crystal & space group & system & expt. & method & remark & volume [Å³ per atom] \\
\hline
MoAs2 & No. 12 & +3% uniaxial strain along [001] & unstrained MoAs2 (C2): volume = 16.77 Å³/atom (diffraction) & PBEsol & - & 17 \\
MgZn3Se3Te & No. 160 & - & - & LDA & - & 24 \\
Cu2CdGeS2Se2 & No. 42 & - & - & SCAN+rVV10 & - & 21 \\
B7P2As3Sb2 & R3m & - & - & PBEsol & - & 14 \\
Hf2ZrS4Te2 & No. 156 & at 2 GPa & - & r2SCAN+D3(BJ) & - & 24 \\
Ni5Pd3Ag2 & No. 5 & - & - & r²SCAN & - & 13 \\
Pb5Si7 & No. 156 & - & - & PBEsol & - & 27 \\
Mg4PdCu & I422 & - & - & LDA & - & 18 \\
K2Al2P2S & C2/m & - & - & PBEsol & - & 24 \\
Ti2VBi & No. 123 & - & - & r2SCAN+SOC & - & 18 \\
SrMn2Sb2 & P-3m1 & - & - & r²SCAN & not the ground state; doubtful: it relaxed to a cell whose proportions differ from the given one's by over 8% & 29 \\
Sr4B2O6BrCl & No. 156 & - & - & PBEsol & - & 17 \\
TaCu & P-6m2 & - & - & HSE12s+SOC & - & 16 \\
Cu2HgSiSe3S & Cm & - & - & HSE06 & - & 22 \\
CaMg2Se3 & No. 164 & - & - & PBEsol & - & 22 \\
B2 RhAl & Pm-3m & +1% biaxial strain in the (111) plane & - & HSE06 & - & 13 \\